DFT results

At the PBEsol level, neutral V_Ge (site 2 of 4) in monoclinic Y3Mn2Ge7 (space group P2/m) (calculated in a cell of 24 atoms) (remark: doubtful) shows a DOS near EF (about ±0.4 eV) of 0.659 states/eV per atom, a spin polarization around the Fermi energy of -3.97 %, a net spin magnetic moment per cell of 1.571 μ_B and a highest spin moment of any atom of 2.526 μ_B. At the r2SCAN level, a (100) slab of monoclinic AgSn2Bi (space group P21/m) (t_film = 7.9 Å) shows a computed band gap of 0.00 eV. According to PBEsol, I substituting for S in RbTlS (space group P3m1) (1 in 9) (remark: doubtful) has an energy of substitution of 0.33 eV. According to vdW-DF3-opt2, a neutral Cd vacancy (next to 4 Te) in PbCd2STe2 (space group P3m1) (24-atom cell, from the pure elements) (remark: doubtful: it includes the strain energy of another functional's geometry) has a formation energy E_f of 2.23 eV. According to HSE06, the (010) surface of Pt3Cu7 (space group C2/m) (5.6 Å film) has a DOS near EF (about ±0.2 eV) of 0.252 states/eV per atom. According to r2SCAN, the (110) surface of CrNiN2 (space group I-42d) (9.1 Å film) (remark: doubtful: it includes the strain energy of another functional's geometry) has a γ_surf of 1.86 J m⁻². At the rev-vdW-DF2 level, monoclinic Li2H6S3O (space group Cm) shows an E_form of -0.65 eV/atom. At the HSE06 level, orthorhombic Au4CuGa2 (space group Pbam) shows a DOS near EF (about ±0.4 eV) of 0.252 states/eV per atom. According to r2SCAN, tetragonal Hf5Ru4Zn (space group P4/mmm) has a cell length a of 3.230 Å, a unit-cell edge length c of 16.31 Å, a ρ of 13.30 g/cm³, a mean nearest-neighbour distance of 2.799 Å and a shortest interatomic contact of 2.790 Å. At the r2SCAN level, a (100) film of FePtNi (about 8 Å thick (on the ordered crystal's own axes), with Pd for the outermost Fe) shows a net spin moment of 0.97 Bohr magnetons per atom. According to r2SCAN-L, N_O (next to 2 Ir and 1 W) in orthorhombic IrWO5 (space group Amm2) (1 out of 20) has a DOS near EF (about ±0.4 eV) of 0.271 states/eV per atom. According to SevenNet-0 (machine-learned potential), orthorhombic BaSrZn2O4 (space group Amm2) has an E_form of -2.07 eV/atom. According to r2SCAN, Pt2Cu (space group I41/amd) (remark: doubtful) has a DOS near EF (about ±0.4 eV) of 0.368 states/eV per atom. At the PBEsol level, tetragonal CoSn2 (space group I4/mcm) shows a cell length a of 6.278 Å, a unit-cell edge length c of 5.401 Å, a ρ of 9.248 g/cm³, a mean nearest-neighbour distance of 2.701 Å and a shortest interatomic contact of 2.700 Å. When it is measured, a = 6.365, c = 5.457 Å (diffraction). According to vdW-DF-C09, La3ScI4Br4 (space group Cm) has an E_form of -1.93 eV/atom. At the HSE06 level, a (110) slab of cubic Cs2RbScF6 (space group Fm-3m) (t_film = 6.6 Å) shows a computed direct gap Eg,dir of 7.053 eV. At the PBEsol level, rhombohedral Na5LiO6 (space group R32) shows a mean high-frequency relative permittivity of 2.660 and a directionally averaged long-wavelength refractive index of 1.631. According to r2SCAN, Cu4In2SnBi (space group Pmm2) has a ρ of 8.819 g/cm³, a mean nearest-neighbour distance of 2.608 Å, a cell length a of 4.163 Å, a lattice parameter b of 5.057 Å, a unit-cell edge length c of 7.258 Å and a mean separation ⟨d⟩ between tin and its 6 closest neighbors of 2.702 Å. At the SevenNet-0 (machine-learned potential) level, Ir_Ru in tetragonal MgSc3Ru2 (space group P4/mmm) (1 out of 8) shows an energy of substitution of -1.13 eV. According to r2SCAN+rVV10, Mn16SiGe (space group C2/m) has a DOS near EF (about ±0.4 eV) of 1.116 states/eV per atom and an alloy formation enthalpy from the I4/mmm parent compounds Mn8Si and Mn8Ge of 1.166 meV/atom. According to BLYP, As substituting for Te (4-fold site) in K2Te5 (space group C2/m) (1 in 20) has a computed largest Eg near the Fermi energy of 0.248 eV and a computed ε(lowest unoccupied) − ε(highest occupied) of 0.000 eV. At the AM05 level, cubic Mo6PtGa (space group Pm-3) shows a DOS near EF (about ±0.4 eV) of 0.697 states/eV per atom. At the HLE16 level, a (11-20) slab of rhombohedral B2PSb (space group R3m) (t_film = 8.6 Å) shows an electron affinity χ of 5.40 eV. At the r2SCAN level, Re substituting for Fe in FeSi (space group Pm-3m) (1 in 16) shows an energy of substitution of 0.77 eV. At the HSE06 level, orthorhombic ScTiNi (space group Pnma) shows a DOS near EF (about ±0.4 eV) of 0.447 states/eV per atom. At the PBEsol level, Cu_Ni (5-fold site) in tetragonal YNi3Si3 (space group I4/mmm) (1 out of 12) shows a DOS near EF (about ±0.4 eV) of 0.378 states/eV per atom. At the HSE06 level, neutral V_As in rhombohedral Na4BaAs2 (space group R-3m) (28-atom cell, chemical potentials of the pure elements) (remark: doubtful: it includes the strain energy of another functional's geometry) shows a formation energy E_f of 3.41 eV. At the PBEsol level, monoclinic Cu2GaFeS4 (space group C2) (remark: doubtful: it relaxed to a cell whose proportions differ from the given one's by over 8%) shows a DOS near EF (about ±0.4 eV) of 0.490 states/eV per atom, a spin polarization around the Fermi energy of -14.62 % and a highest spin moment of any atom of 3.076 μ_B. At the HISS level, the (10-11) surface of MgNi6Ge6 (space group P6/mmm) (3.8 Å film) (remark: doubtful: it includes the strain energy of another functional's geometry) shows a γ_surf of 1.34 J m⁻². According to rVV10, neutral Ti_Hf (next to 3 S and 3 Se) in trigonal Hf2Ti2SSe7 (space group P3m1) (calculated in a cell of 36 atoms) has a DOS near EF (about ±0.4 eV) of 0.351 states/eV per atom. According to r2SCAN, Zr_In (site 2 of 2) in monoclinic InVO4 (space group C2/m) (1 out of 4) has a net spin magnetic moment per cell of 1 μ_B and a highest spin moment of any atom of 0.364 μ_B. At the HSE06+D3 level, a sheet of TaSe2H (space group R3m) (3 layers) (remark: doubtful) shows an electron affinity χ of 3.55 eV.